Calculated properties

formula	space group	observed	functional	remark	formation energy from the elements [eV atom⁻¹]
CsZnAs	P-6m2	-	LAK	-	-0.58
ScGaB2N4	Cmmm	-	LDA	-	-0.02
W2Cr3Si	Amm2	-	AM05	doubtful: it includes the strain energy of another functional's geometry	-0.06
IrGe	R-3m	IrGe (Pnma): formation enthalpy = -66.2 kJ/mol (by direct synthesis calorimetry)	PBEsol	-	-0.08